{"formula": "copper tin tungsten selenide Cu6SnWSe8", "sg": "F-43m, no. 216", "xc": "HSE06", "calculated band gap [eV]": 1.23}
{"formula": "NaCuHgSnS4", "sg": "I-4, no. 82", "case": "lattice fixed to that of AgCuHgSnS4", "xc": "PBE0", "calculated band gap [eV]": 2.05}
{"formula": "Hf4PtZn intermetallic", "sg": "Cmmm, no. 65", "xc": "TM", "calculated band gap [eV]": 0.00}
{"formula": "HfAu5Al4 intermetallic", "sg": "P4/mmm, no. 123", "case": "lattice fixed to that of HfIr5Al4", "xc": "r²SCAN", "calculated band gap [eV]": 0.00}
{"formula": "CdIn2SiO6", "sg": "R3, no. 146", "xc": "WC", "calculated band gap [eV]": 1.17}
{"formula": "litharge (PbO)", "measured": "band gap 1.94 eV (300 K, optical absorption)", "xc": "HISS", "calculated band gap [eV]": 2.15}
{"formula": "silver cobalt tin sulfide Ag2CoSnS4", "sg": "I-42m, no. 121", "case": "ε_biax = +1.6% in the (100) plane, all other strains zero", "xc": "HSE06", "calculated band gap [eV]": 1.50}
{"formula": "CdAt2", "sg": "R-3m, no. 166", "case": "pressure: 1.5 GPa", "xc": "HSE06+D3", "calculated band gap [eV]": 2.09}